{"compound": "monoclinic Na3MnPu2S6", "space_group": "C2/m", "method": "HSE06", "calculated bandgap [eV]": 0.9}
{"compound": "tetragonal Fr2CoCl5", "space_group": "I4mm", "method": "HSE06", "calculated bandgap [eV]": 1.7}
{"compound": "monoclinic Cs3Ge2H4", "space_group": "C2/c", "method": "HSE06", "calculated bandgap [eV]": 0.1}
{"compound": "caesium silver indium chloride double perovskite", "space_group": "Fm-3m", "method": "GW (G0W0@r²SCAN)", "calculated bandgap [eV]": 3.4}
{"compound": "Sr3Ru2O9", "space_group": "P-1", "method": "HSE06", "calculated bandgap [eV]": 1.5}
{"compound": "monoclinic RbBa2CeBr8", "space_group": "P2/m", "method": "HSE06", "calculated bandgap [eV]": 4.8}
{"compound": "orthorhombic lanthanum zirconium oxide (La2Zr2O7)", "space_group": "Cmc21", "method": "GW (G0W0@r²SCAN)", "calculated bandgap [eV]": 5.8}
{"compound": "CaBiF6", "space_group": "C2/m", "method": "r²SCAN+rVV10", "calculated bandgap [eV]": 0.5}
{"compound": "monoclinic FrV2Cl8", "space_group": "C2/m", "method": "HSE06", "calculated bandgap [eV]": 0.2}
{"compound": "cubic TaMnCoGa", "space_group": "F-43m", "method": "GW (G0W0@HSE06)", "calculated bandgap [eV]": 0.7}
{"compound": "LiV3I8", "space_group": "R-3m", "method": "HSE06", "calculated bandgap [eV]": 0.8}
{"compound": "monoclinic Cs3PaPu2S6", "space_group": "C2/m", "method": "HSE06", "calculated bandgap [eV]": 0.3}
{"compound": "rhombohedral Ce2SnAt2", "space_group": "R-3m", "method": "HSE06", "calculated bandgap [eV]": 0.5}
{"compound": "trigonal NiMn2O6", "space_group": "P-31m", "method": "HSE06", "calculated bandgap [eV]": 0.2}
{"compound": "tetragonal Ba5Sb", "space_group": "P4/mmm", "method": "r2SCAN", "calculated bandgap [eV]": 0.0}
{"compound": "karrooite (magnesium dititanate)", "space_group": "Cmcm", "system": "single point on the r2SCAN geometry", "observed": "band gap = 3.6 eV (298 K)", "method": "G0W0@r²SCAN", "calculated bandgap [eV]": 4.7}
{"compound": "monoclinic Sr2SnMoO6", "space_group": "P21/c", "method": "HSE06", "calculated bandgap [eV]": 1.4}
{"compound": "rhombohedral BaFeF6", "space_group": "R-3m", "method": "HSE06", "calculated bandgap [eV]": 1.2}
{"compound": "Li3PaPu2Se6", "space_group": "C2/m", "method": "HSE06", "calculated bandgap [eV]": 0.3}
{"compound": "trigonal Li4Zn2F9", "space_group": "P-3c1", "method": "HSE06", "calculated bandgap [eV]": 0.3}
{"compound": "rhombohedral CuMn3O8", "space_group": "R-3m", "method": "HSE06", "calculated bandgap [eV]": 0.6}
{"compound": "monazite-type lead(II) chromate", "system": "single point on the r2SCAN geometry", "observed": "band gap = 2.3 eV (monazite, monoclinic P21/n, optical absorption)", "method": "evGW0", "calculated bandgap [eV]": 3.7}
{"compound": "monoclinic CuO", "space_group": "C2/c", "method": "PBE0", "calculated bandgap [eV]": 3.4}
{"compound": "AgCuZnSnTe4", "space_group": "I-4", "method": "GW (G0W0@HSE06)", "calculated bandgap [eV]": 0.7}